Crystal  Symmetry  Functional  Remark  Result  expt.
MoRhIr2  Ama2  DFT (r2SCAN)  -  volume 14.2 Å³ per atom  -
Bi₂In₂SnSr  Pmc2₁  r²SCAN+rVV10  -  calculated band gap with spin-orbit coupling 0.00 eV  -
CrH₆Lu₂  Fm3̄m  DFT (r2SCAN)  -  field gradient Vzz (Lu) 0.00 ×10²¹ V/m²; field gradient Vzz (Cr) 0.00 ×10²¹ V/m²; field gradient Vzz (H) 0.64 ×10²¹ V/m²; field gradient's asymmetry (H) 0.00; quadrupole coupling size (H) 0.044 MHz; highest NQR line (H) 0.033 MHz  -
CrIr₂Ti₃  Cmmm  DFT (r2SCAN)  -  permittivity at 633 nm (ε1) 8.1; permittivity at 633 nm (ε2) 41  -
CrO₄Zn  Cmcm  DFT (r2SCAN)  -  elastic constant (C11) 220 GPa; elastic constant (C12) 64.1 GPa; elastic constant (C13) 60.0 GPa; elastic constant (C22) 119 GPa; elastic constant (C23) 39.6 GPa; elastic constant (C33) 104 GPa  -
ZrTiCuAu  P4mm  DFT (r2SCAN)  metallic, and in good metals electrons carry most of the heat  bulk over shear modulus 2.27; longitudinal sound speed 4.67 km/s; transverse sound speed 2.46 km/s; mean sound speed 2.75 km/s; Debye temperature 318 K; minimum lattice thermal conductivity 0.80 W/(m K)  -
BNi  I4₁/amd  DFT (r2SCAN)  -  field gradient Vzz (Ni) 2.75 ×10²¹ V/m²; field gradient's asymmetry (Ni) 0.41; quadrupole coupling size (Ni) 10.8 MHz; highest NQR line (Ni) 5.54 MHz; field gradient Vzz (B) 0.65 ×10²¹ V/m²; field gradient's asymmetry (B) 0.47  -
NaPdPu2S4  Cmcm  DFT (r2SCAN)  -  calculated band gap with spin-orbit coupling 0.00 eV  -
IMnSbSe₂  C2/m  r²SCAN+rVV10  -  volume 27.0 Å³ per atom  volume = 27.15 Å³/atom (153 K, diffraction)
BiSc₂  I4/mmm  DFT (r2SCAN)  -  volume 24.9 Å³ per atom  -
La2Pd6Au  P-3m1  DFT (r2SCAN)  -  quadrupole coupling size (Pd) 167 MHz; highest NQR line (Pd) 44.1 MHz  -
Cu3Sb  Fm-3m  DFT (r2SCAN)  -  formation energy 0.21 eV per atom  Cu3Sb (phase not stated): formation enthalpy = -2.5 kcal/mol (298 K)
Br₆OSr₄  P6₃mc  r²SCAN+rVV10  -  mean Bader basin volume (Sr) 18.8 Å³; mean Bader basin volume (O) 17.0 Å³; mean Bader basin volume (Br) 36.9 Å³  -
AlGaNb₆  Pm3̄  DFT (r2SCAN)  -  electrons per atom (filled shells, Al 3p) 2.2; band centre from the Fermi level (filled shells, Al 3p) -2.56 eV  -
Rh₂W  Pnma  DFT (r2SCAN)  -  plasma frequency 3.57 eV; rms Fermi velocity 3.64 ×10⁵ m/s; resistivity times mean free path 16.6 ×10⁻¹⁶ Ω m²; lowest plasma frequency 3.28 eV; highest plasma frequency 4.11 eV; resistivity times mean free path along best axis 13.2 ×10⁻¹⁶ Ω m²  -
PSb₃Se₂Y₆  C2/m  r²SCAN+rVV10  -  volume 26.4 Å³ per atom  -